crystal & space group & system & functional & remark & result & experimental value \\
\hline
CdPbCs$_{2}$Br$_{6}$ & P4/mmm & - & PET-OMat-S (machine-learned potential) & - & compression modulus 20 GPa & - \\
GeSi5 & Imm2 & - & GLLB-SC & - & calculated E$_{g}$^dir 1.464 eV & - \\
ordered AlP$_{0.5}$Sb$_{0.5}$ & R3m & - & DFT-HSE06 & - & calculated VBM–CBM gap 1.10 eV & - \\
CaLiSb & P4/nmm & - & DFT-r2SCAN & - & directionally averaged hole effective mass (harmonic mean) 0.302 m0 & - \\
rock-salt KCl & Fm$\bar{3}$m & - & DFT-PBE & - & ν$_{H}$ 0.263; isotropic aggregate V$_{P}$ 3.889 km s⁻¹; transverse sound velocity v$_{t}$ of the polycrystalline aggregate 2.204 km s⁻¹; θ$_{D}$^el 228.6 K & Poisson's ratio = 0.277 (isotropic average of measured elastic constants), longitudinal speed of sound = 3.947 km/s (rock salt, single crystal, 298 K, Hill average of single-crystal elastic constants, ultrasonic pulse), transverse speed of sound = 2.182 km/s (rock salt, 298 K, Hill average from single-crystal elastic constants, ultrasonic pulse), Debye temperature = 230 K (sylvite) \\
ZrTi3O8 & Pm & -1% uniaxial strain along [100] & DFT-PBEsol & - & calculated E$_{g}$^dir 3.217 eV & - \\
CuNi$_{6}$Co & P4/mmm & -1.6% [001] uniaxial strain & DFT-PBEsol & - & magnetic moment per atom 0.67 Bohr magnetons per atom & - \\
ScMg$_{2}$PO$_{2}$ & I4/mmm & external pressure of 8 GPa & DFT-PBEsol & - & mean atomic volume 12.6 Å³/atom & - \\
ZrFe$_{2}$BaO$_{6}$ & P4/mmm & - & DFT-PBE & - & magnetic moment per atom 0.50 Bohr magnetons per atom & - \\
VS$_{2}$ & P$\bar{3}$m1 & - & optB88-vdW & - & compression modulus 50 GPa & - \\
PtWSe$_{4}$ & P2/m & external pressure of 1.5 GPa & rVV10 & - & longest Se–X distance (X = first-shell neighbor) 2.615 angstrom; volumetric change -3.161 % & - \\
ordered Mg$_{0.375}$Zn$_{0.625}$S$_{0.875}$Se$_{0.125}$ & P3m1 & - & PET-OMat-S (machine-learned potential) & - & compression modulus 61 GPa & - \\
Al$_{2}$Ga$_{3}$InP$_{2}$As$_{4}$ & P1 & P1 ordering, 43% unlike pairs & DFT-HSE06 & doubtful: it includes the strain energy of another functional's geometry & E − E(P1 order, 50% unlike pairs) 4.470 meV/atom & - \\
CoCuAl & P3m1 & - & MACE-MPA-0 (machine-learned potential) & - & mean atomic volume 12.2 Å³/atom & - \\
PdO2 & I41/amd & -1% uniaxial strain along [001] & CHGNet 0.3.0 (machine-learned potential) & - & mean atomic volume 13.0 Å³/atom & - \\
ZrSn2GeO8 & Cmm2 & - & DFT (LDA) & - & average electron effective mass 0.31 m0 & - \\
Ti$_{2}$ZrPb$_{3}$O$_{9}$ & Pm & applied [100]–[010] shear of +3% & DFT-PBEsol & - & E(ε) − E(0) 1.764 meV/atom; shear stress 1.638 GPa & - \\
Ni$_{6}$SiS$_{2}$ & I4mm & - & DFT-PBE & doubtful: it includes the strain energy of another functional's geometry & E$_{f}$ -0.35 eV/atom & - \\
BaCaTi2O6 & Amm2 & - & DFT-PBEsol & - & calculated E$_{g}$^dir 2.459 eV & - \\
ordered InSe$_{0.75}$S$_{0.25}$ & P3m1 & P3m1 ordering, 17% unlike pairs & PET-OMAD-S+D3(BJ) (machine-learned potential) & - & mean atomic volume 26.6 Å³/atom & - \\
α-quartz SiO2 & P3121 & - & non-SCC DFTB (tight binding) & without LO-TO splitting & highest optical phonon frequency at Γ 1178 cm⁻¹ & highest zone-centre phonon = 1157 cm⁻¹ (1.5 K, infrared reflectivity fit) \\
ordered Ga$_{0.5}$Al$_{0.5}$Sb & Cm & - & PET-MAD-S 1.6 (machine-learned potential) & - & arithmetic mean of the Voigt and Reuss shear moduli 29.13 GPa; Hill Young's modulus E$_{H}$ 73.29 GPa; ν$_{H}$ 0.258; calculated Vickers hardness (empirical relation) 4.399 GPa; isotropic aggregate V$_{P}$ 4.299 km s⁻¹; transverse sound velocity v$_{t}$ of the polycrystalline aggregate 2.455 km s⁻¹ & Ga0.5Al0.5Sb (alloy, F-43m): Knoop hardness = 335 kgf/mm², or 3.29 GPa (polycrystal) \\
ReSnS$_{4}$ & P$\bar{6}$m2 & - & PBE+D3(BJ) & - & E$_{f}$ -0.26 eV/atom & - \\
HfPbNAs & P3m1 & - & DFT-PBEsol & doubtful: it includes the strain energy of another functional's geometry & E$_{f}$ -0.58 eV/atom & - \\
thortveitite-type Mg$_{2}$As$_{2}$O$_{7}$ & - & +1.6% [100] uniaxial strain & HSE06@PBE & - & calculated VBM–CBM gap 5.13 eV & - \\
HfTiV2O8 & P2 & at 3 GPa & MACE-MPA-0 (machine-learned potential) & - & mean atomic volume 12.1 Å³/atom & - \\
Sc$_{2}$AlN$_{3}$ & P$\bar{3}$m1 & - & DFT-PBE & - & mean atomic volume 10.5 Å³/atom & - \\
In2AlN3 & P-3m1 & - & DFT-PBEsol & - & mean atomic volume 11.1 Å³/atom & - \\
Si$_{2}$GeO$_{6}$ & C222 & +1% [100] uniaxial strain & PBE0@PBE & - & calculated E$_{g}$^dir 7.404 eV & - \\
Sc$_{2}$La$_{2}$Si$_{3}$ & P$\bar{6}$m2 & - & DFT (LDA) & - & E$_{f}$ -0.31 eV/atom & - \\
Mg2CdZnSe4 & R-3m & - & DFT-PBEsol & - & compression modulus 70 GPa & - \\
tetragonal Hf1 Nb1 O4 & P$\bar{4}$m2, tetragonal & under 3 GPa & DFT-PBE & - & calculated VBM–CBM gap 0.00 eV & - \\